{"formula": "α-manganese arsenide", "xc": "DFT (PBE)", "V/N [Å³/atom]": 15.9, "measured": "MnAs (Pnma): volume 16.73 Å³/atom (diffraction)"}
{"formula": "trigonal GaS2ScSe", "sg": "No. 164", "case": "(0001)-oriented surface", "xc": "HSE06, with the vacuum from r²SCAN+rVV10", "HSE06-calculated ionization energy (IE) [eV]": 7.92, "HSE06 electron affinity [eV]": 5.84}